Computed values

r2SCAN + spin-orbit coupling run on orthorhombic Zn3BeO4 in Pmn21 finished: r2SCAN band gap with spin-orbit coupling = 2.21 eV
r2SCAN + spin-orbit coupling run on CsAuS in Cmcm finished: r2SCAN band gap with spin-orbit coupling = 2.02 eV
r2SCAN + spin-orbit coupling run on orthorhombic PbZn4SiTeO10 in Pnma finished: r2SCAN band gap with spin-orbit coupling = 3.19 eV
r2SCAN + spin-orbit coupling run on rhombohedral YAlS3 in R-3 finished: r2SCAN band gap with spin-orbit coupling = 2.42 eV
r2SCAN + spin-orbit coupling run on orthorhombic TaVO5 in Pnma finished: r2SCAN band gap with spin-orbit coupling = 2.55 eV
r2SCAN + spin-orbit coupling run on β-lithium arsenate finished: r2SCAN band gap with spin-orbit coupling = 5.24 eV
r2SCAN + spin-orbit coupling run on trigonal MgHfCl6 in P-31c finished: r2SCAN band gap with spin-orbit coupling = 4.45 eV
r2SCAN + spin-orbit coupling run on triclinic C9H16N2O3 in P-1 finished: r2SCAN band gap with spin-orbit coupling = 4.36 eV
r2SCAN + spin-orbit coupling run on ScGaF6 in Fm-3m finished: r2SCAN band gap with spin-orbit coupling = 7.49 eV
r2SCAN + spin-orbit coupling run on monoclinic niobium tetrachloride in C2/m finished: r2SCAN band gap with spin-orbit coupling = 1.23 eV
r2SCAN + spin-orbit coupling run on SrPdTeO6 in P312 finished: r2SCAN band gap with spin-orbit coupling = 2.06 eV
r2SCAN + spin-orbit coupling run on orthorhombic yttrium indium oxide finished: r2SCAN band gap with spin-orbit coupling = 3.43 eV [observed: YInO3 (P63cm): band gap = 3.8 eV (powder, diffuse reflectance edge)]